| Formula | Symmetry | Case | Functional | Volume [Å³/atom] | observed |
|---|---|---|---|---|---|
| zinc-blende cadmium selenide | - | -0.5% biaxial strain in the (001) plane | RPBE | 31 | unstrained CdSe (P63mc): volume = 28.05 Å³/atom (diffraction) |
| T2-MgAl$_2$C$_2$ | - | - | PET-OMat-S (machine-learned potential) | 12 | volume = 11.49 Å³/atom (298 K, diffraction) |
| WC-type zirconium monotelluride | - | +2.4% uniaxial strain along [0001] | PBE | 24 | unstrained ZrTe (P-6m2): volume = 23.63 Å³/atom (diffraction) |
| Al1 N2 Sc1 | P$\bar{4}$m2, #115 | - | PBE | 13 | - |
| tetragonal lanthanum dicarbide | - | +2.4% biaxial strain in the (001) plane | PET-OMat-S (machine-learned potential) | 18 | unstrained LaC2 (I4/mmm): volume = 16.95 Å³/atom (diffraction) |
| Cd1 Hg3 Se4 | P$\bar{4}$3m, #215 | - | Stillinger-Weber (force field) | 28 | - |
| fluorite-type lutetium dihydride | - | - | revPBE | 11 | volume = 10.62 Å³/atom (diffraction) |
| aluminum antimonide (AlSb) | - | at 2 GPa | PBEsol | 28 | AlSb (F-43m) at ambient pressure: volume = 28.86 Å³/atom (diffraction) |
| gallium nitride (GaN) | - | -0.75% biaxial strain in the (0001) plane | AM05 | 11 | unstrained GaN (P63mc): volume = 11.52 Å³/atom (diffraction) |
| rock-salt CaS | Fm-3m | - | LDA | 22 | volume = 23.03 Å³/atom (diffraction) |
| AgReO4 | I41/a | - | r2SCAN | 14 | volume = 14.18 Å³/atom (297 K, diffraction) |
| Al4 As1 P3 | P$\bar{4}$3m, #215 | - | GFN1-xTB (tight binding) | 21 | - |